At the PBEsol level, K3NaAu2As2 (Pm, No. 6) (4 GPa) shows a volume of 24 Å³/atom.
At the PET-OMat-S+D3(BJ) (machine-learned potential) level, In2AlP3 (Imm2, No. 44) (remark: without LO-TO splitting) shows a top optical phonon of 428 cm-1.
According to HSE06+D3(BJ), SnIn6Te10 (R-3m, No. 166) (using the SnSb6Te10 cell parameters) has a theoretical band gap of 0.0 eV.
At the r2SCAN-L level, Ni6Zn2N (P4/mmm) shows a density of states within about 0.2 eV of the Fermi level of 0.753 states/eV per atom.
According to vdW-DF-cx, Ir3Ga (Fm-3m, No. 225) has a net moment of 0.0 μB/atom.
According to r²SCAN, Sc4RuNi (I422, No. 97) (4 GPa) has a lattice constant a of 6.311 Å, a lattice constant c of 5.603 Å, a density of 5.053 g/cm³, a mean distance to the nearest neighbour of 2.719 Å and a mean distance from the Ni site to its 10 nearest neighbours of 2.735 Å.
At the PET-OMat-S+D3(BJ) (machine-learned potential) level, C10H12N2 (Cc, No. 9) (remark: doubtful: it relaxed to a cell whose proportions differ from the given one's by over 8%) shows a lowest optical phonon at the zone centre (negative if imaginary) of 51.41 cm⁻¹.
When unstrained Ta2O5 (Amm2) is measured, the band gap is 4.0 eV (powder, diffuse reflectance). At the evGW0@r2SCAN level, B-Ta2O5 (ε_biax = +1.5% in the (001) plane, all other strains zero) shows a theoretical smallest direct gap of 4.937 eV.
At the GFN1-xTB (tight binding) level, Ag9Cu (P4/m, No. 83) ((100) biaxial strain, ε = +3%) shows an energy relative to the unstrained cell of 7.740 meV/atom and a mean in-plane stress, positive in tension of 1.925 GPa.
At the Stillinger-Weber (force field) level, Cd5Se4Te (R3m, No. 160) ((11-20) biaxial strain, ε = +0.5%) shows an energy relative to the unstrained cell of 0.446 meV/atom and a mean in-plane stress, positive in tension of 0.492 GPa.
At the OFR2 level, MnCo2PdNi4 (Pmmm, No. 47) shows a density of states within about 0.2 eV of the Fermi level of 1.100 states/eV per atom, a spin polarisation near the Fermi level of -51.68 % and a largest spin moment on one atom of 3.208 μB.
At the HSE06 level, GaVO4 (P1, No. 1) (using the GaNbO4 cell parameters) shows a theoretical smallest direct gap of 3.000 eV.
At the SOGGA level, Mn2Co3Al (P-3m1) shows a density of states within about 0.4 eV of the Fermi level of 0.683 states/eV per atom, a spin polarisation near the Fermi level of 77.03 % and a largest spin moment on one atom of 2.628 μB.
According to rVV10, C14H12Br4 (P-1, No. 2) (1.5 GPa) has a mean electron mass of 0.85 m_e.
At the mTASK level, Cs2BaSrTe2F2 (P4mm, No. 99) (4.5 GPa) shows a theoretical smallest direct gap of 2.785 eV.
According to HSE03, AuGaSnSe4 (I-4, No. 82) has a theoretical band gap of 1.2 eV.